Simulation summary

Task: estimate the DFT-PBE result for Cr6AuGe4 (chromium gold germanide) [R-3m].
Answer: maximum site-projected spin moment 0.000 Bohr magnetons

Task: estimate the DFT-PBEsol result for AgMn4O8 (silver manganese oxide) [R-3m].
Answer: maximum site-projected spin moment 2.607 Bohr magnetons

Task: estimate the PBE+U result for Cs6V2O7 (cesium vanadium oxide) [P21/c].
Answer: maximum site-projected spin moment 0.950 Bohr magnetons

Task: estimate the DFT-PBE result for CaMnTe2 (calcium manganese telluride) [C2/m] (-2.25% uniaxial strain along [010], other dimensions held).
Answer: maximum site-projected spin moment 4.237 Bohr magnetons, E_strain 3.693 meV/atom and σ (uniaxial, tension positive) -1.824 GPa

Q: What does r²SCAN+rVV10 give for copper(II) fluoride [Pbca] (-1% uniaxial strain along [100])?
A: The maximum site-projected spin moment is 0.744 Bohr magnetons, the E_strain is 0.281 meV/atom and the σ (uniaxial, tension positive) is -0.814 GPa.
As measured, unstrained CuF2 (monoclinic distorted rutile, P21/c) has an ordered moment of 0.75 μB (for Cu, neutron powder diffraction).

Task: estimate the DFT-PBEsol result for AgInV2O6 (silver indium vanadium oxide) [P4/mmm] (at 16 GPa) (remark: doubtful).
Answer: maximum site-projected spin moment 0.083 Bohr magnetons

Q: What does DFT (LDA) give for yttrium chromite [R-3c] (-0.5% biaxial strain in the (0001) plane)?
A: The maximum site-projected spin moment is 2.457 Bohr magnetons.
Measurements on unstrained YCrO3 (Pnma) find an ordered moment of 2.96 μB (for Cr, 4.2 K).

Q: What does DFT-r2SCAN give for MgZnCr2O6 (magnesium zinc chromium oxide) [R3]?
A: The maximum site-projected spin moment is 2.310 Bohr magnetons.

Task: estimate the DFT-r2SCAN result for Ca2VTaO6 (calcium vanadium tantalum oxide) [P21/m].
Answer: maximum site-projected spin moment 1.770 Bohr magnetons

Q: What does DFT-r2SCAN give for AgNiTaO4 (silver nickel tantalum oxide) [P4322]?
A: The maximum site-projected spin moment is 1.720 Bohr magnetons.

Q: What does PBE+U give for Li2Ni3NbO8 (lithium nickel niobium oxide) [P63mc]?
A: The maximum site-projected spin moment is 1.400 Bohr magnetons.

Task: estimate the DFT-PBEsol result for Mn2SeTe [R-3m] (+2.4% shear strain between [11-20] and [1-100]).
Answer: maximum site-projected spin moment 3.991 Bohr magnetons, E_strain 1.332 meV/atom and shear stress τ 0.880 GPa